DFT results

- SnAl5 (Cmmm): LDA volume per atom 18 Å³/atom
- Cs2AuCl (Cmcm), -1.2% biaxial strain in the (001) plane: PBEsol volume per atom 39 Å³/atom
- Ta5Rh (P4/mmm): BEEF-vdW volume per atom 18 Å³/atom
- PbSc2RuO6 (R3), -1% biaxial strain in the (0001) plane: SevenNet-l3i5 (machine-learned potential) volume per atom 13 Å³/atom
- Ga2In2Se3Te (Cm), +1% (100) biaxial strain: r2SCAN+D3(BJ) volume per atom 29 Å³/atom
- rock-salt ScSe (Fm-3m): HSE06 volume per atom 20 Å³/atom [experimental value: volume = 20.09 Å³/atom (diffraction)]
- PdNb3 (Cmmm): BEEF-vdW volume per atom 17 Å³/atom
- Hf3CuN4 (Pm-3m): r2SCAN volume per atom 11 Å³/atom
- AlBAsSb (Pmm2), under uniaxial strain of +1.5% in the [001] direction: r2SCAN volume per atom 21 Å³/atom
- NiRaBr6 (R-3m): HSE06 volume per atom 31 Å³/atom
- VZr2CN2 (Cm): PET-OMat-S (machine-learned potential) volume per atom 12 Å³/atom
- Sc2AgAsSe2 (I-4m2): LDA volume per atom 26 Å³/atom
- ZrGe4SiN8 (R3m): PBEsol volume per atom 10 Å³/atom
- SnTa4C2As (P-6m2): SCAN volume per atom 15 Å³/atom
- Cs2GeClBr5 (I4mm): AM05 volume per atom 33 Å³/atom
- Al4V4NbTa3 (Pmm2): SevenNet-0 (machine-learned potential) (remark: doubtful: it relaxed to a cell whose proportions differ from the given one's by over 8%) volume per atom 16 Å³/atom